Simulation summary

| formula | space group | case | theory | remark | result | measured |
|---|---|---|---|---|---|---|
| monoclinic Sn₂Cd₂PSb₃ | C2 | (001) in-plane biaxial strain of +1.2% | r2SCAN meta-GGA | - | volume per atom 33 Å³ per atom | - |
| Nb3WSeTe7 | R3m | - | vdW-DF-cx | - | electronic DOS in a window of about ±0.4 eV centered on the Fermi energy 0.636 states/eV per atom | - |
| orthorhombic dialuminium titanium pentaoxide | Pnnm | - | r2SCAN meta-GGA | - | cell length a 7.827 Å; unit-cell parameter b 8.206 Å; c-axis lattice parameter 5.823 Å; D_calc 3.229 g/cc; avg. NN distance r_NN 1.826 Å; min. Ti–1NN distance 1.781 Å | Al2TiO5 (Cmcm): density 3.702 g/cm³ |
| orthorhombic Ga₂Fe₃Si₄ | Cmcm | lattice fixed to that of Fe₃Al₂Si₄ | HISS | - | electronic DOS in a window of about ±0.4 eV centered on the Fermi energy 0.117 states/eV per atom | - |
| trigonal ZnCdMg₂O₄ | P3m1 | - | rSCAN | - | computed E_gap 1.2 eV | - |
| orthorhombic Ga₂CaSe₂Te₂ | Cccm | - | r2SCAN meta-GGA | - | volume per atom 29 Å³ per atom | - |
| triclinic C₁₂H₄I₄O₂S₄ | P1̄ | pressure: 3 GPa | PET-MAD-S 1.6+D3(BJ) (machine-learned potential) | - | lowest q = 0 optical phonon frequency ν_opt (minus sign if imaginary) 49.70 cm-1 | - |
| trigonal Hg₂Cu₂Ca₃P₄ | P3̄m1 | - | DFT (PBEsol) | - | Hill shear modulus 36.58 GPa; E_Hill 93.46 GPa; stiffness matrix element C11 153.2 GPa; stiffness matrix element C12 48.87 GPa; stiffness matrix element C13 39.79 GPa; stiffness matrix element C33 90.02 GPa | - |
| cubic Ir₂Ti | Fd3̄m | - | PET-MAD-S 1.6 (machine-learned potential) | - | Hill shear modulus 107.9 GPa; E_Hill 284.4 GPa; E − E(Cmmm) 415.6 meV atom⁻¹; VRH Poisson's ratio 0.318; polycrystalline P-wave velocity 5.176 km s⁻¹; polycrystalline transverse sound velocity 2.674 km s⁻¹ | - |
| Nb4TiSe8Te2 | P3m1 | - | HSE06 hybrid DFT | - | computed E_gap 0.0 eV | - |
| Mo2TiSe3Te3 | Cm | - | HSE06 hybrid DFT | doubtful: it includes the strain energy of another functional's geometry | enthalpy of formation -0.6 eV atom⁻¹ | - |
| cubic CuCa | Pm3̄m | - | r2SCAN meta-GGA | - | stiffness matrix element C44 21.50 GPa; VRH Poisson's ratio 0.291; polycrystalline P-wave velocity 4.193 km s⁻¹; polycrystalline transverse sound velocity 2.278 km s⁻¹; θ_D from elastic constants 269.9 K | - |
| cubic Hg₃BeS₄ | P4̄3m | - | TPSSh | - | volume per atom 23 Å³ per atom | - |
| GdY3Sc4O12 | Pm | - | DFT (PBEsol) | - | cell length a 5.404 Å; unit-cell parameter b 7.876 Å; c-axis lattice parameter 5.692 Å; D_calc 5.454 g/cc; avg. NN distance r_NN 2.108 Å; lattice angle β of the conventional cell 90.01 ° | - |
| monoclinic Hg₆S₃SeTe₂ | Cm | - | Stillinger-Weber (force field) | - | volume per atom 28 Å³ per atom | - |
| trigonal Cd₆S₂SeTe₃ | P3m1 | ε_[0001] = -1%, uniaxial | mTASK | - | computed direct band gap 1.612 eV | - |
| CSe2 | P42/mnm | at 2 GPa | rSCAN | - | computed E_gap 1.9 eV | - |
| orthorhombic Os₃Mo | Pmmn | - | r2SCAN meta-GGA | - | D_calc 19.25 g/cc; avg. NN distance r_NN 2.695 Å; cell length a 4.366 Å; unit-cell parameter b 5.508 Å; c-axis lattice parameter 4.783 Å; average nearest-neighbor distance at the 12-coordinate Mo site 2.732 Å | - |
| Gd2S3-type yttrium sesquioxide | Pnma | ε_[010] = -3%, uniaxial | HSE06 hybrid DFT | - | volume per atom 13 Å³ per atom | unstrained Y2O3 (Ia-3): volume 14.91 Å³/atom (diffraction) |
| monoclinic C₇H₈S | P2₁ | (010) in-plane biaxial strain of +2.4% | r2SCAN+D4 | - | average electron effective mass 1.41 m_e | - |
| triclinic C₁₂H₇NO₃ | P1̄ | pressure: 3 GPa | HSE06+D3 | - | volume per atom 9 Å³ per atom | C12H7NO3 (P-1) at ambient pressure: volume 10.20 Å³/atom (293 K, diffraction) |
| tetragonal Al₂InScN₄ | P4/mmm | - | SCAN+rVV10 | - | average electron effective mass 0.34 m_e | - |
| A15 CoV₃ | - | ε_[110] = +1%, uniaxial | PET-OMat-S (machine-learned potential) | - | strain energy 0.854 meV atom⁻¹; axial stress under uniaxial loading (tensile positive) 2.210 GPa | - |
| tetragonal GaKTe₂ | I4̄2d | lattice fixed to that of AgGaTe₂ | AM05 | - | computed E_gap 2.0 eV | - |
| orthorhombic CuBiSrS₂Se | Cmcm | - | SCAN | doubtful: it includes the strain energy of another functional's geometry | enthalpy of formation -1.0 eV atom⁻¹ | - |
| monoclinic CuP₂VS₆ | P2/c | - | r2SCAN+D3(BJ) | not the ground state | enthalpy of formation -0.6 eV atom⁻¹ | - |
| rhombohedral Al₇As₅Sb₂ | R3m | - | r2SCAN meta-GGA | - | average electron effective mass 0.34 m_e | - |
| trigonal ScGe₂BiTe₅ | P3m1 | - | HSE06 hybrid DFT | - | computed direct band gap 1.005 eV; hole effective mass (harmonic mean over directions) 0.222 m_e | - |
| rhombohedral ScCdPS | R3m | - | DFT (PBEsol) | - | average electron effective mass 0.25 m_e | - |
| tetragonal Pd₃Y₂Mg | P4/mmm | - | PET-OMat-S (machine-learned potential) | - | compression modulus 86 GPa | - |
| rhombohedral Al₄RuRh₂ | R3m | (0001) in-plane biaxial strain of +1% | PET-OMat-S (machine-learned potential) | - | strain energy 2.605 meV atom⁻¹; half-trace of the in-plane stress tensor (compression negative) 2.753 GPa | - |
| rhombohedral CaBa₂B₆O₁₂ | R3̄ | - | mBEEF | - | enthalpy of formation -3.0 eV atom⁻¹ | - |